| Compound | Space group | Method | Volume per atom [A^3/atom] | experimental value |
|---|---|---|---|---|
| MgGe₂Br₆ | C2/m | r²SCAN+rVV10 | 28.5 | - |
| Rb2LiCoO4 | Fddd | r²SCAN+U | 17.5 | - |
| TiCaN₂ | P4/nmm | r²SCAN | 13.4 | TiCaN2 (Pmmn): volume 13.41 Å³/atom (293 K, diffraction) |
| CaLaCo4Si2 | P-6m2 | r²SCAN | 18.3 | - |